Calculated properties

Sr<sub>2</sub>NbZrO<sub>6</sub> (space group I4/m); GGA-PBEsol; volume: 13 Å³/atom
CsCaBr3 (space group P63/mmc); PET-OMAD-S (machine-learned potential); volume: 36 Å³/atom
B1 yttrium(III) nitride, -0.8% uniaxial strain along [110]; GGA-PBE; volume: 15 Å³/atom; vs experiment: unstrained YN (Fm-3m): volume = 14.50 Å³/atom (diffraction)
Al<sub>2</sub>In<sub>2</sub>PAs<sub>2</sub>Sb (space group Pmm2); GGA-PBE; volume: 27 Å³/atom
Ge<sub>3</sub>Si<sub>2</sub>C<sub>7</sub> (space group Cm), +1.2% biaxial strain in the (100) plane; GGA-PBE; volume: 11 Å³/atom
PbSi<sub>3</sub>C<sub>2</sub>Ge<sub>2</sub> (space group Cmm2), -1% uniaxial strain along [001]; r²SCAN; volume: 17 Å³/atom
indium orthophosphate (space group Pnma), +1.2% uniaxial strain along [010]; PET-OMAD-S (machine-learned potential); volume: 13 Å³/atom; vs experiment: unstrained InPO4 (Cmcm): volume = 11.75 Å³/atom (diffraction)
CuCd<sub>4</sub>As<sub>3</sub> (space group P-6m2); PET-OMat-S (machine-learned potential); volume: 23 Å³/atom
Si<sub>3</sub>Ge<sub>3</sub>N<sub>8</sub> (space group Pm); MACE-MPA-0 (machine-learned potential); volume: 12 Å³/atom
AlGaF<sub>6</sub> (space group R-3); MACE-MPA-0 (machine-learned potential); volume: 12 Å³/atom
TiNiAl<sub>2</sub> (space group Pmc2<sub>1</sub>), +1% biaxial strain in the (100) plane; GGA-PBEsol; volume: 14 Å³/atom
anatase titanium(IV) oxide; PBE+U; volume: 12 Å³/atom; vs experiment: volume = 11.35 Å³/atom (298 K, diffraction)
ZrSi<sub>2</sub>O<sub>6</sub> (space group C222); rigid-ion Morse (force field); volume: 18 Å³/atom
hafnium(III) nitride (space group Fm-3m), at 9 GPa; AM05; volume: 11 Å³/atom; vs experiment: HfN (Fm-3m) at ambient pressure: volume = 11.53 Å³/atom (diffraction)
Al2 Lu1 O6 Y1 (space group P-3m1); GGA-PBEsol; volume: 11 Å³/atom
NbBSi<sub>2</sub> (space group R3m); GGA-PBEsol; volume: 14 Å³/atom